Calculations on hexagonal cerium(III) oxide (-4.5% equibiaxial strain in (11-20)) with PBEsol yield a V/N of 14.1 Å³ per atom. Measurements on unstrained Ce2O3 (P321) find a volume of 15.80 Å³/atom (diffraction).

With LDA, we obtain for CrRaS2 (space group No. 129) (NM calculation) (remark: doubtful: it includes the strain energy of another functional's geometry) a ΔE vs. ferromagnetic start of 682.3 meV per Cr atom.

Calculations on In2Si5 (space group R-3m) with PBEsol yield a V/N of 19.0 Å³ per atom.

Calculations on AgAu2Cd2MgY3 (space group No. 38) (Amm2-ordered, unlike-pair fraction 67%) with HISS yield a calculated band-gap energy of 0.00 eV.

Calculations on TaTi5 (space group No. 191) with MACE-MPA-0 (machine-learned potential) yield a formation energy from the elements of 0.03 eV/atom.

With r²SCAN, we obtain for In3Ru (space group No. 136) (+1% uniaxial deformation along [100]) a V/N of 22.6 Å³ per atom.

With PBEsol, we obtain for Co4Pt5Zn (space group No. 123) a bulk modulus K of 241 GPa.

Calculations on GaNiPtTi (space group No. 216) with r²SCAN yield a calculated density of 11.05 g/cc, a mean NN distance of 2.627 angstrom, a cell length a of 6.066 angstrom and a mean Pt-site bond distance (CN = 8) of 2.627 angstrom.

With r²SCAN, we obtain for Co6Fe2Lu3Ni (space group No. 166) a density of electronic states g(E) within roughly 0.4 eV on either side of the Fermi level of 0.817 states/eV per atom, a spin polarization P close to the Fermi level of -57.36 % and a maximum local spin moment of 2.753 μ_B.

With PBEsol, we obtain for Fe2P2U (space group No. 129) (+0.5% equibiaxial strain in (001)) a V/N of 13.2 Å³ per atom.

Calculations on CaNiSi3 (space group No. 65) with TM yield a V/N of 16.3 Å³ per atom.

With PBEsol, we obtain for Cd3HgSe8Zn4 (space group No. 160) (1.5 GPa) a V/N of 24.7 Å³ per atom.

Calculations on neptunium tetrabromide (NpBr4) (space group No. 141) with PBEsol+U yield a magnetization M of 0.60 Bohr magnetons per atom.

With SevenNet-l3i5 (machine-learned potential), we obtain for Hg6S2SeTe3 (space group No. 156) a formation energy from the elements of -0.13 eV/atom.

With HSE06, we obtain for Hf2O9Pb3Ta (space group No. 164) a density of electronic states g(E) within roughly 0.4 eV on either side of the Fermi level of 0.274 states/eV per atom.

Calculations on AsBaCdF (space group No. 129) with r²SCAN (remark: doubtful) yield a lattice parameter c of 9.577 angstrom. Experimentally, it has c = 9.547 Å (powder).

With SevenNet-l3i5 (machine-learned potential), we obtain for BiPt6Sc (space group No. 123) (remark: without LO-TO splitting) a highest phonon wavenumber at q = 0 (without LO–TO splitting) of 225 cm⁻¹.

Calculations on Ge2H6Zn (space group No. 14) with optB88-vdW yield a calculated band-gap energy of 2.62 eV.

With mBJ, we obtain for GeHfN2O (space group No. 9) (-0.5% equibiaxial strain in (001)) (remark: doubtful) an average electron effective mass of 2.09 m0.

Calculations on Ni2Si2TiZr (space group No. 115) with r²SCAN yield a bulk modulus K of 162 GPa.

With r²SCAN, we obtain for BaO8SrZr3 (space group No. 8) an average electron effective mass of 1.71 m0.

Calculations on iron (Fe) (space group No. 225) (+1% uniaxial deformation along [111]) with GW (G₀W₀@PBE) (remark: doubtful: the k-mesh, or the interpolation on it, may be too coarse) yield a density of electronic states g(E) within roughly 0.2 eV on either side of the Fermi level of 1.621 states/eV per atom.

Calculations on AuBi4Pd2 (space group No. 166) with LDA yield a density of electronic states g(E) within roughly 0.2 eV on either side of the Fermi level of 0.401 states/eV per atom.

With PBEsol, we obtain for As3Hf8PPd4 (space group No. 8) a density of electronic states g(E) within roughly 0.4 eV on either side of the Fermi level of 0.613 states/eV per atom.

With r²SCAN-L, we obtain for Cu4GeSiTi3 (space group No. 174) (at the lattice parameters of Hf3Cu4SiGe) a density of electronic states g(E) within roughly 0.2 eV on either side of the Fermi level of 0.528 states/eV per atom.

With HSE06, we obtain for AgF4Pd (space group No. 12) a V/N of 15.5 Å³ per atom.

Calculations on Li5NaS6 (space group No. 155) with r²SCAN yield a hole effective mass m_h* harmonically averaged over directions of 0.761 m0.

With PBEsol, we obtain for double perovskite IrLa2O6Zn (7.5 GPa) a V/N of 11.9 Å³ per atom.

With r²SCAN, we obtain for IrRu5 (space group No. 65) (-3% biaxial strain in (001), no Poisson relaxation) a density of electronic states g(E) within roughly 0.2 eV on either side of the Fermi level of 0.888 states/eV per atom, a total energy per atom referenced to zero strain of 67.85 meV per atom and a direction-averaged in-plane stress σ_ip (positive for tension) of -28.02 GPa.

Calculations on BaAu3Ga (space group I4mm) with WC yield a formation energy from the elements of -0.52 eV/atom.

Calculations on Ag2Zn2AlGaSe6 (space group P1) (-3% uniaxial strain along [010]) with HSE06 yield a cell length a of 7.129 angstrom, a b of 6.886 angstrom, a lattice parameter c of 7.238 angstrom, a calculated density of 5.258 g/cc, a mean NN distance of 2.432 angstrom and a distance from silver to the closest atom in its first coordination shell of 2.638 angstrom.

With vdW-DF, we obtain for Br6Li2Sn (space group No. 162) a bulk modulus K of 12 GPa.